Simulation summary

## La4SiGeBr4 (space group P2/m, no. 10)
r2SCAN+D3(BJ) results
remark: doubtful
mean electron effective mass: 0.42 electron masses

## Nb2Br7Cl (space group Cm)
r2SCAN+rVV10 results
formation energy: -1.34 eV per atom

## Te3Bi4 (space group R-3m, no. 166)
r2SCAN+D3(BJ) results
volume: 35.0 Å³ per atom

## AgSnTlS3 (space group Cmcm, no. 63)
vdW-DF-cx results
calculated band gap: 0.37 eV

## Mg2ZnHg3O6 (space group C2/m, no. 12)
DFT (r2SCAN) results
hole mass (harmonic mean over directions): 1.752 m_e
shear modulus (Hill average): 26.35 GPa
Young's modulus (Hill average): 73.25 GPa
Poisson's ratio (Hill average): 0.390
longitudinal speed of sound in a polycrystal: 4.167 km/s

## InAlTe2 (space group Cm), +3% uniaxial strain along [100], other dimensions held
optB86b-vdW results
calculated band gap: 0.72 eV

## carbon bisulfide (CS2) (space group P42/mnm, no. 136), 2 GPa
rev-vdW-DF2 results
calculated smallest direct gap: 2.375 eV

## MoNi7 (space group Fm-3m)
SevenNet-0 (machine-learned potential) results
formation energy: -0.08 eV per atom

## Y4SnTe4 (space group C2/m, no. 12), (100)-plane biaxial strain: +1.5%
DFT (r2SCAN) results
longest distance from Y to its first shell of neighbours: 3.173 Å
strain normal to the (100) plane: -1.034 %

## sodium aurate (NaAuO2) (space group Cmcm, no. 63), +1% strain applied along the [010] axis
DFT (r2SCAN) results
calculated band gap: 1.46 eV

## MgZnPt6 (space group Fm-3m, no. 225), (111)-plane biaxial strain: -1.6%
DFT (r2SCAN) results
lattice constant a: 7.774 Å
density: 17.82 g/cm³
mean distance to the nearest neighbour: 2.722 Å
shortest distance from Mg to its first shell of neighbours: 2.722 Å
longest distance from Mg to its first shell of neighbours: 2.776 Å
strain normal to the (111) plane: 1.310 %

## SnAu (space group R-3m, no. 166)
hybrid DFT (HSE06) results
remark: doubtful: it relaxed to a cell whose proportions differ from the given one's by over 8%
formation energy: -0.07 eV per atom
measured: SnAu (P63/mmc): formation enthalpy -30.8 kJ/mol, or -0.1596 eV/atom (solution calorimetry)

## Ba3Al2O6 (space group I4/mmm)
r2SCAN+D3(BJ) results
mean electron effective mass: 1.04 electron masses

## La2C2As4ClF (space group Pm, no. 6)
hybrid DFT (HSE06) results
mean distance from the As site to its first shell of neighbours: 1.755 Å

## Rh4CuAl5 (space group P4/mmm, no. 123), (001)-plane biaxial strain: +2.4%
hybrid DFT (HSE06) results
remark: doubtful
density of states within about 0.2 eV of the Fermi level: 0.172 states/eV per atom

## CsPrCdSe3 (space group Cmcm, no. 63), (001)-plane biaxial strain: -2%
DFT-PBEsol results
density of states within about 0.4 eV of the Fermi level: 0.937 states/eV per atom
spin polarisation near the Fermi level: 99.99 %
largest spin moment on one atom: 2.030 μB
mean in-plane stress, positive in tension: -1.139 GPa

## NiV2MoO6 (space group R3, no. 146)
MACE-MPA-0 (machine-learned potential) results
remark: not the ground state; doubtful: it relaxed to a cell whose proportions differ from the given one's by over 8%
bulk modulus: 166 GPa

## LaNiGaSi (space group Cmcm)
hybrid DFT (HSE06) results
density of states within about 0.2 eV of the Fermi level: 0.399 states/eV per atom
shear modulus (Hill average): 58.88 GPa
Young's modulus (Hill average): 147.3 GPa
Poisson's ratio (Hill average): 0.251
longitudinal speed of sound in a polycrystal: 5.215 km/s
transverse speed of sound in a polycrystal: 3.006 km/s

## Ta2NiAs (space group P21/m, no. 11), (100)-plane biaxial strain: +1%
DFT (r2SCAN) results
density of states within about 0.2 eV of the Fermi level: 0.492 states/eV per atom
energy relative to the unstrained cell: 2.886 meV/atom
mean in-plane stress, positive in tension: 3.089 GPa

## Ag2Sc2Te3Se (space group Pc)
hybrid DFT (HSE06) results
density: 4.878 g/cm³
mean distance to the nearest neighbour: 2.691 Å
lattice constant a: 7.392 Å
lattice constant b: 7.840 Å
lattice constant c: 11.62 Å
β of the conventional cell: 129.1 °

## CaRhC (space group P42/mmc, no. 131)
DFT (r2SCAN) results
density of states within about 0.2 eV of the Fermi level: 0.471 states/eV per atom

## MoNiCuAl (space group P4mm, no. 99)
DFT-PBEsol results
lattice constant a: 2.708 Å
lattice constant c: 6.878 Å
density: 8.072 g/cm³
mean distance to the nearest neighbour: 2.514 Å
shortest distance from Al to its first shell of neighbours: 2.447 Å
longest distance from Al to its first shell of neighbours: 2.708 Å

## TaNbCo4 (space group P-6m2, no. 187)
DFT-PBEsol results
formation energy: -0.23 eV per atom

## NdOI (space group P4/nmm, no. 129)
MACE-MPA-0 (machine-learned potential) results
remark: doubtful: it includes the strain energy of another functional's geometry
formation energy: -2.85 eV per atom